| Formula | Space group | System | observed | Functional | Volume [Å³/atom] |
|---|---|---|---|---|---|
| CuAgSb | F-43m, cubic | -4.5% isotropic strain within the (001) plane | - | PBEsol | 18.5 |
| rock-salt cesium iodide | - | - | CsI (Pm-3m): volume 47.62 Å³/atom (diffraction) | LDA | 51.6 |